DFT results

Formula, Space group, Case, measured, Method, Remark, Highest Γ-point phonon frequency [cm^-1]
Ti₂ZrNbSi₄, No. 6, -, -, PET-OMat-S (machine-learned potential), without LO-TO splitting, 430
1T-TaS₂, -, -, "TaS2 (2H, P63/mmc): highest zone-centre phonon = 400 cm⁻¹ (Raman spectroscopy)", optB88-vdW, without LO-TO splitting, 364
Be₂BiI, No. 156, -, -, LDA, without LO-TO splitting, 502
rock-salt YAs, -, using the YP cell parameters, -, SevenNet-l3i5 (machine-learned potential), without LO-TO splitting, 192
PdNi, No. 59, -, -, PBEsol, without LO-TO splitting, 248
Zn₃SiS, No. 156, -, -, MACE-MPA-0 (machine-learned potential), without LO-TO splitting, 259
AuCu3-type YSn₃, No. 221, uniaxial [111] strain of -3.6%, -, CHGNet 0.3.0 (machine-learned potential), without LO-TO splitting, 63
ordered Cs₀.₅Rb₀.₅Cl, No. 123, -, -, PET-MAD-S 1.6 (machine-learned potential), without LO-TO splitting, 157
Zr₂N₂O, No. 139, -, -, PET-MAD-S 1.6 (machine-learned potential), without LO-TO splitting, 732
SnWTe₈, No. 89, -, -, PET-OMat-S (machine-learned potential), without LO-TO splitting, 159
ordered NiS₀.₅Se₀.₅, No. 187, -, -, PBE, without LO-TO splitting, 224
CsCl-type LuAg, -, -, -, PET-MAD-S 1.6 (machine-learned potential), without LO-TO splitting, 112
Ti3Nb2Al3, P63/mcm, -, -, PET-MAD-S 1.6 (machine-learned potential), without LO-TO splitting, 387
LaBi₂O₄Cl, No. 123, strained +1.5% in shear between [110] and [001], -, PBEsol, without LO-TO splitting, 506
ordered Ta₀.₅Nb₀.₅Ru, No. 139, -, -, PBE, without LO-TO splitting, 191
Cd₅ZnS₃Se₃, No. 156, -, -, Stillinger-Weber (force field), without LO-TO splitting, 437
HgSnBi₂, No. 160, -, -, PET-MAD-S 1.6 (machine-learned potential), without LO-TO splitting, 160
In2TeSe, R3m, -, -, PET-OMAD-S+D3(BJ) (machine-learned potential), without LO-TO splitting, 213
ordered Zn₀.₅Hg₀.₅Se₀.₂₅Te₀.₇₅, No. 8, -, -, PET-OMAD-S (machine-learned potential), without LO-TO splitting, 176
B2PN, P-4m2, -0.8% biaxial strain in the (001) plane, -, PBE+D3, without LO-TO splitting, 923
anatase-type ZrO₂, -, (110) in-plane biaxial strain of -2%, "unstrained ZrO2 (monoclinic, P21/c): highest zone-centre phonon = 757 cm⁻¹ (highest Raman-active mode, Raman spectroscopy)", PBEsol, without LO-TO splitting, 627
ordered In₀.₂₅Sc₀.₇₅N, No. 187, -, -, PBEsol, without LO-TO splitting, 595
SnSi₂Ge₃, No. 44, uniaxial [001] strain of +1%, -, SevenNet-0 (machine-learned potential), without LO-TO splitting, 335
hcp Al, No. 194, -, -, PBEsol, without LO-TO splitting, 320